Computed values

compound  space group  system  measured  method  remark  result
LaYScAlO6  R3  +1.6% biaxial strain in the (0001) plane, other dimensions held  -  HSE06  -  computed minimum direct band gap 5.978 eV
orthorhombic InAl3As3Bi  No. 38  -  -  PBEsol+D3  doubtful: the gap is so narrow that the bands may be crossed or inverted  computed minimum direct band gap 0.032 eV
trigonal InZnRbCl6  No. 149  at the lattice parameters of CsZnInCl6  -  evGW0@r2SCAN  -  computed minimum direct band gap 6.897 eV
Pb2SeS  P4/mmm  +1.5% biaxial strain in the (001) plane, other dimensions held  unstrained PbS0.5Se0.5 (alloy, Fm-3m): band gap = 0.33 eV (300 K)  PBEsol  -  computed minimum direct band gap 0.194 eV
tetragonal Al3In2As4Sb  No. 119  -  -  HSE06  -  computed minimum direct band gap 1.389 eV
monoclinic C4H6  No. 12  biaxially strained by -1.5% in the (001) plane  -  HISS  -  computed minimum direct band gap 6.801 eV
Zn2Pb4I11Br  Pm  -  -  DD-r2SCANH+SOC  -  computed minimum direct band gap 2.312 eV
Sc2Te3  Fddd  +1% biaxial strain in the (100) plane  -  HSE06  -  computed minimum direct band gap 0.719 eV; strain energy 1.419 meV per atom; half-trace of the in-plane stress tensor (compression negative) 0.778 GPa
triclinic C46H26Br6N8O12  No. 2  3 GPa  -  HSE06+D3(BJ)  -  computed minimum direct band gap 2.245 eV
cubic Sn3As4  No. 215  2 GPa  -  PBEsol+D3  -  computed minimum direct band gap 0.638 eV
LiAg2NbSe4  P-42m  -  -  HSE06  -  computed minimum direct band gap 2.195 eV; hole effective mass m_h* harmonically averaged over directions 0.691 m_e
Li2Ba7Pb2P12O40  P-1  -  -  HSE06  -  computed minimum direct band gap 6.103 eV
trigonal Cd3BePb2Se6  No. 156  -  -  HSE06  -  computed minimum direct band gap 1.594 eV; hole effective mass m_h* harmonically averaged over directions 0.443 m_e
orthorhombic AlGa4As3Sb2  No. 44  -  -  LAK  -  computed minimum direct band gap 0.918 eV
orthorhombic Na2SiSe3  No. 36  -  -  PBEsol  -  computed minimum direct band gap 2.327 eV
trigonal Pt2SnS3Se3  No. 156  -  -  r2SCAN+D3(BJ)-ATM  -  computed minimum direct band gap 1.125 eV
monoclinic Bi2NaLiSe4  No. 10  -  -  GW (G0W0 from r2SCAN)  -  computed minimum direct band gap 1.841 eV
rhombohedral In2YRbI6  No. 146  -  -  PBEsol  -  computed minimum direct band gap 2.159 eV
alpha-V2O5  -  +1.5% shear, axes [001] and [010]  unstrained V2O5 (Pmmn): smallest direct gap = 2.3 eV (powder, diffuse reflectance)  DD-RSH-CAM  -  computed minimum direct band gap 4.612 eV
Ag5PS4Cl2  Amm2  -  -  HSE06  -  computed minimum direct band gap 2.982 eV
LaFCl2  R3m  +1% uniaxial strain along [1-100]  -  rSCAN  -  computed minimum direct band gap 4.831 eV
2H-GeC  -  biaxially strained by -0.75% in the (0001) plane  -  GW (G0W0 from PBE)  -  computed minimum direct band gap 4.168 eV
monoclinic C14H8S2  No. 14  -  -  r2SCAN+D4  -  computed minimum direct band gap 2.880 eV
NbS3-I  -  biaxially strained by -1.6% in the (001) plane  unstrained NbS3 (type II, P21/m): band gap = 0.38 eV (Peierls (CDW) gap 2Δ, below the Peierls transition, resistivity)  HSE06+D3  -  computed minimum direct band gap 1.529 eV; strain energy 5.735 meV per atom; half-trace of the in-plane stress tensor (compression negative) -3.111 GPa